SmCsSe2 (R-3m); SCAN+rVV10; magnetization M 1.25 μB/atom
Cd1 Cs1 F6 Ni1 Rb1 (F4̄3m), magnetic moments reversed on every other (001) plane; DFT-PBEsol; magnetization M 0.00 μB/atom
Pt7 V1 (Fm3̄m); optPBE-vdW (remark: doubtful); magnetization M 0.19 μB/atom
Mo1 Te4 V1 (P3̄m1), biaxially strained by -1% in the (0001) plane; DFT-HSE06; magnetization M 0.17 μB/atom
CuPbF6 (P-3); N12 (remark: doubtful); magnetization M 0.05 μB/atom
S7 Se1 V2 Zr2 (Cm), lattice fixed to that of Zr₂Sn₂S₇Se; DFT-PBEsol; magnetization M 0.17 μB/atom
B2 CoFe (Pm-3m), +3% biaxial strain in the (110) plane; DFT (LDA); magnetization M 2.19 μB/atom; vs measured: unstrained CoFe (CuZn type, Pm-3m): saturation moment per atom = 2.35 μB (0 K, ordered state)
LiCrO2 (C2/m), +1.5% biaxial strain in the (001) plane, other dimensions held; DFT-PBEsol; magnetization M 0.00 μB/atom
Bi1 Eu2 Sb2 (Immm), ε = +2% along [010], all other strain components zero; DFT-PBEsol; magnetization M 2.71 μB/atom
Ru4IrCoSi2 (P-4m2); DFT (LDA); magnetization M 0.12 μB/atom
Co2 Fe2 Nb9 Si1 (I4/mcm); DFT-PBE; magnetization M 0.00 μB/atom
Mn1 Zn7 (R3̄m); DFT (LDA); magnetization M 0.00 μB/atom
Ca1 O6 Ru1 Sb2 (R3), -4.5% uniaxial strain parallel to [0001]; OFR2; magnetization M 0.20 μB/atom
Fe2 Mg1 O9 Sr3 (P3̄m1), biaxially strained by -3% in the (0001) plane; DFT-HSE06; magnetization M 0.00 μB/atom
Co4Ni3Ag (P-4m2); DFT-PBEsol; magnetization M 1.03 μB/atom
Co2PtNi9 (P4/mmm); LDA (VWN); magnetization M 0.77 μB/atom
Ag3 Au2 Ni4 (C2/m), lattice fixed to that of Pd₄Au₂Ag₃; DFT-HSE06 (remark: doubtful: the cell isn't fully relaxed); magnetization M 0.45 μB/atom
AlB2-type plutonium diboride (P6/mmm), +2% uniaxial strain parallel to [0001]; v2-sregTM (remark: not the ground state); magnetization M 1.26 μB/atom
Pt3 Pu1 (P4/mmm); DFT (LDA) (remark: not the ground state); magnetization M 0.00 μB/atom
MgV3Fe8 (R3m), on the lattice of MgTa3Fe8; DFT-r2SCAN (remark: doubtful); magnetization M 1.28 μB/atom
Al3 Ga1 Nb4 Ru4 V4 (P4̄3m); MS-PBEl; magnetization M 0.74 μB/atom
Ca2Ru3O8 (C2/m); DFT-r2SCAN; magnetization M 0.31 μB/atom
U3O8 (Cmmm), started as Cmmm; DFT-r2SCAN; magnetization M 0.18 μB/atom
Li1 O6 Pb2 Ru1 (R3); AM05; magnetization M 0.08 μB/atom
Au1 Co4 Ta1 (F4̄3m), magnetic moments reversed on every other (001) plane; DFT-PBEsol (remark: doubtful); magnetization M 0.00 μB/atom
L12-ordered Fe₃Pt, +3% uniaxial strain parallel to [110]; DFT-r2SCAN; magnetization M 2.32 μB/atom; vs measured: unstrained Fe0.75Pt0.25 (Pm-3m): saturation moment per atom = 2.15 μB
Cu2 Mn1 Se4 Y1 (I4̄2m); DFT-PBEsol; magnetization M 0.50 μB/atom
Ti3Ag3Au (Cmcm), Cmcm order with 56% unlike pairs; optB88-vdW; magnetization M 0.06 μB/atom
LaSm3N4 (Pm-3m); DFT-r2SCAN; magnetization M 1.88 μB/atom
Ca2Co3Ag (R-3m); DFT (LDA); magnetization M 0.53 μB/atom
Al1 Co1 Ru1 W1 (Pmmm); HSEsol; magnetization M 0.45 μB/atom
PbPr2Sc2O7 (I4/mmm); DFT-r2SCAN; magnetization M 0.33 μB/atom